Computed values

Y6MnSn2, (10-10) thin film, slab thickness of about 14 Å, surface indexed in the ordered cell / PBEsol / lattice parameter a 4.278 angstrom / lattice parameter b 8.058 angstrom / average nearest-neighbor distance 3.017 angstrom / thickness excluding van der Waals radii 12.11 angstrom
cubic Y3Cu3Sb4 (I-43d), Ge at the Sb position, substitution level 1/16 / r2SCAN / ΔE_sub 0.90 eV
Fe2Pd6Ag, (001) thin film, slab thickness of about 8 Å, surface indexed in the ordered cell / MS0 / net magnetization 0.99 μB/atom
RbK2H2F (I4/mmm), (110) surface, 11.2 Å film / revTPSS (remark: doubtful: it includes the strain energy of another functional's geometry) / specific surface energy 0.13 J/m²
orthorhombic InSb3S6 (Cmc21) / r²SCAN+D3(BJ) / calculated largest Eg near the Fermi energy 1.543 eV / calculated E_gap (HOMO-LUMO) 1.543 eV
orthorhombic CsO (Cmce), (110) surface, 15.9 Å thick film / r²SCAN+D4 / E_vac − E_VBM 2.04 eV
KTaO3 (C2/c) / HSE06 / lattice parameter a 11.65 angstrom / lattice parameter b 10.66 angstrom / c 5.259 angstrom / mass per unit volume 5.447 g/cm3 / average nearest-neighbor distance 2.029 angstrom / β (conventional cell) 90.56 ° [experimental value: KTaO3 (cubic, Pm-3m): density = 7.015 g/cm³ (single crystal)]
trigonal Zr6RuTe2 (P31m), S at the Te position, substitution level 1/6 / rev-vdW-DF2 / electronic density of states near the Fermi level (within about 0.4 eV) 0.813 states/eV per atom
tetragonal LaCoPO (P4/nmm) / LDA / calculated band gap 0.00 eV [experimental value: band gap = 0 eV (metallic, no gap)]
monoclinic Cd5HgSe5Te (Cm), neutral vacancy on the Se sublattice (site 5 of 5), 36-site supercell / r²SCAN0 / calculated largest Eg near the Fermi energy 2.526 eV / calculated E_gap (HOMO-LUMO) 2.526 eV
monoclinic ordered Ge0.875Si0.125 (Pm), neutral vacancy on the Ge sublattice (site 12 of 14), 64-site supercell / r2SCAN / average outward breathing displacement of the defect's nearest neighbours -0.576 angstrom / largest displacement of a host atom 2.061 angstrom
monoclinic Fe6PtNi2 (C2/m) / PBEsol / electronic density of states near the Fermi level (within about 0.2 eV) 0.931 states/eV per atom / near-EF spin polarization -25.01 % / largest on-site spin moment 2.615 μB